Li2SbAs (P212121), spin polarisation off
functional: r2SCAN meta-GGA
V/N: 20.7 Å^3/atom

Li4Pd2HF (P-6m2)
functional: r2SCAN meta-GGA
V/N: 11.0 Å^3/atom

K2Sn2Si2O7 (P-3m1)
functional: r²SCAN+rVV10
V/N: 15.3 Å^3/atom

Zn2PI (P-4m2)
functional: r2SCAN meta-GGA
V/N: 25.4 Å^3/atom

CaMg2Pd (Cmcm)
functional: r2SCAN meta-GGA
V/N: 23.1 Å^3/atom

β-lithium aluminum hydride
functional: r2SCAN meta-GGA
V/N: 8.9 Å^3/atom
expt.: LiAlH4 (P21/c): volume 11.47 Å³/atom (diffraction)

Li4BaCd (P4/nmm)
functional: r²SCAN+rVV10
V/N: 26.6 Å^3/atom

NaWO3(OH)·H2O (P21)
functional: r²SCAN+rVV10
V/N: 9.6 Å^3/atom